Calculated properties

1. quartz (silicon(IV) oxide) (P3221), -1% biaxial strain in the (0001) plane: LAK electron effective mass m* 0.48 m₀; vs experiment: SiO2 (amorphous): electron mass 0.5 m_e (film, tunnelling effective mass, thermally grown thin oxide, Fowler-Nordheim tunnelling)
2. SiGe5N8 (Cc), -1.6% biaxial strain in the (001) plane: DFT (PBEsol) electron effective mass m* 0.31 m₀
3. YGa2AlN4 (P-42m): DFT (PBEsol) electron effective mass m* 0.20 m₀
4. Mg3CdZn4Se8 (Pm): DFT (PBE) electron effective mass m* 0.13 m₀
5. hexagonal perovskite caesium magnesium chloride, -0.75% uniaxial strain along [0001]: DFT (PBEsol) electron effective mass m* 0.37 m₀
6. Zn2SSe (P3m1), +1% uniaxial strain along [0001]: DFT (PBEsol) electron effective mass m* 0.13 m₀
7. Al3GaSb2As2 (Cmm2), +1.2% biaxial strain in the (001) plane: DFT (PBEsol) (remark: doubtful) electron effective mass m* 0.12 m₀
8. InGaS3 (C2/m), -0.5% biaxial strain in the (001) plane: rev-vdW-DF2 electron effective mass m* 0.12 m₀
9. Sr2HfSnO6 (P4/mmm): DFT (PBE) electron effective mass m* 0.32 m₀
10. SnMgSSe (Pmm2), on the lattice of PbMgSSe: TASK electron effective mass m* 0.49 m₀
11. Al6P5As (Pmm2): DFT (PBE) electron effective mass m* 0.32 m₀
12. LiCaP (P-62m), -1% biaxial strain in the (0001) plane: DFT (PBEsol) electron effective mass m* 0.35 m₀
13. SnWO5 (I4mm): DFT (PBE) electron effective mass m* 1.04 m₀
14. Na3AgH4O4 (Cm): RPBE electron effective mass m* 0.44 m₀
15. disodium molybdate (Cmcm), on the lattice of Na2CrO4: DFT (r2SCAN) electron effective mass m* 3.65 m₀
16. WMo3S4Se4 (P3m1), -2% biaxial strain in the (0001) plane: PBE+D3(BJ) electron effective mass m* 0.51 m₀
17. SiGe (Cm), +1.5% shear strain between [010] and [001]: GFN1-xTB (tight binding) (remark: doubtful: the gap is so narrow that the bands may be inverted) electron effective mass m* 0.31 m₀
18. half-Heusler yttrium platinum antimonide, -1% biaxial strain in the (001) plane: DFT (LDA) (remark: doubtful: the gap is so narrow that the bands may be inverted) electron effective mass m* 0.04 m₀
19. 8H-ZnS (P63mc), -0.5% biaxial strain in the (10-10) plane: RPBE+D3 electron effective mass m* 0.18 m₀; vs experiment: unstrained ZnS (F-43m): electron mass 0.2 m_e (infrared cyclotron resonance in pulsed fields)
20. scandium orthotantalate (P21), +4.5% biaxial strain in the (100) plane: DFT (r2SCAN) electron effective mass m* 1.57 m₀
21. zirconium chloride (P2/c), -1% uniaxial strain along [100]: PBE+D3(BJ) (remark: doubtful) electron effective mass m* 3.17 m₀
22. SnZn3O4 (Cm): DFT (PBEsol) electron effective mass m* 0.61 m₀
23. layered lithium niobite, -3.6% uniaxial strain along [0001], other dimensions held: DFT (LDA) electron effective mass m* 1.51 m₀
24. zabuyelite (Li2CO3) (C2/c): DFT (PBEsol) electron effective mass m* 1.81 m₀